Compound	Space group	System	Functional	Remark	Result	measured
zirconium zinc germanide (Zr$_{2}$Zn$_{3}$Ge)	Pmm2, orthorhombic	-	r²SCAN+SOC	-	theoretical bandgap energy 0.0 eV	-
Nb2Ru2CN2	Imm2	-	HSE03	-	theoretical bandgap energy 0.0 eV	-
InSbS$_{4}$	C2/m, monoclinic	-	PBEsol	-	shear modulus (VRH average) 17.39 GPa; polycrystalline Young's modulus (Hill) 42.80 GPa; ν (Hill average) 0.231; v$_{L}$ (polycrystal) 3.345 km/s; polycrystalline transverse sound velocity 1.979 km/s	-
yttrium nickel boride (YNiB$_{2}$)	Amm2, orthorhombic	lattice fixed to that of YNiC$_{2}$	PBEsol	-	lowest ω$_{opt}$(Γ) (< 0 if imaginary) 164.7 cm^-1	-
yttrium silver selenide (YAgSe$_{2}$)	C2/m, monoclinic	(010) biaxial strain, ε = -0.5%	PBEsol	-	low-frequency dielectric constant 15	-
scandium indium nitride (ScIn$_{2}$N$_{3}$)	P-3m1, trigonal	(0001) biaxial strain, ε = -1%	PBE0	-	theoretical direct gap E$_{g}$,dir 2.951 eV	-
Ba$_{4}$AsBiO	I4mm, tetragonal	-	r2SCAN	-	V/N 36 Å^3/atom	-
CdCN$_{2}$	R-3m, rhombohedral	shear strain of +2.4% between the [11-20] and [1-100] directions	PET-OMAD-S (machine-learned potential)	-	E$_{strain}$ 0.661 meV/atom; shear stress τ 0.667 GPa	-
VRe	Pm-3m	-	PBEsol+SOC	-	V/N 14 Å^3/atom	-
SrAg5	F-43m	on the lattice of CaAg5	PBEsol	-	theoretical bandgap energy 0.0 eV	-
Sr$_{2}$AgAuPSb	Cm, monoclinic	-	PET-OMAD-S (machine-learned potential)	-	bulk modulus B 56 GPa	-
CuAgHgGeS$_{3}$Te	P1, triclinic	-	HSE12s	-	theoretical bandgap energy 1.0 eV	-
chromium phosphide (CrP$_{2}$)	P-6m2, hexagonal	-	r2SCAN	doubtful: the gap is so narrow that the bands may be inverted	harmonic mean of the directional hole effective masses 0.584 mₑ	-
Lu$_{4}$S$_{2}$TeSeH$_{4}$	C2/m, monoclinic	-	WC	-	theoretical direct gap E$_{g}$,dir 1.789 eV	-
Ga4AlAs5	R3m	-	optB88-vdW	-	average electron effective mass 0.03 mₑ	-
KHCl$_{2}$	I4/mcm, tetragonal	-	PBEsol	-	shear modulus (VRH average) 8.46 GPa; polycrystalline Young's modulus (Hill) 21.43 GPa; second-order elastic constant C$_{11}$ 30.05 GPa; second-order elastic constant C$_{12}$ 15.27 GPa; second-order elastic constant C$_{13}$ 7.70 GPa	-
BaCaPdO4	P2/m	-	LDA	-	average electron effective mass 1.49 mₑ	-
CaNi2PdZn2	P-3m1	-	PBEsol	-	density of states N(E) averaged over approximately E$_{F}$ ± 0.2 eV 0.432 states/eV per atom; shear modulus (VRH average) 39.81 GPa; polycrystalline Young's modulus (Hill) 103.7 GPa; second-order elastic constant C$_{11}$ 196.2 GPa; second-order elastic constant C$_{12}$ 93.66 GPa; second-order elastic constant C$_{13}$ 51.09 GPa	-
Xe	P6$_{3}$/mmc, hexagonal	-	sX-LDA	-	lowest ω$_{opt}$(Γ) (< 0 if imaginary) 23.69 cm^-1	-
Be2CdZn2S5	R3m	at 8 GPa	r2SCAN	-	low-frequency dielectric constant 8	-
ordered Ba$_{0.5}$Ca$_{0.5}$Au	P4/mmm, tetragonal	-	LDA+SOC	-	density of states N(E) averaged over approximately E$_{F}$ ± 0.2 eV 0.731 states/eV per atom	-
cadmium telluride (CdTe)	R3m, rhombohedral	-	r²SCAN+SOC	doubtful: it includes the strain energy of another functional's geometry	heat of formation -0.6 eV per atom	CdTe (zincblende, F-43m): formation enthalpy -22.1 kcal/mol
4H-ZnS	P63mc	+1.2% uniaxial strain along [11-20]	PBEsol	without LO-TO splitting	highest optical phonon frequency at Γ 336 cm^-1	unstrained ZnS (F-43m): highest zone-centre phonon 277.5 cm⁻¹ (16 K, Raman scattering)
BaIrGeO6	P312	-	HSEsol	not the ground state; doubtful	theoretical bandgap energy 1.0 eV	-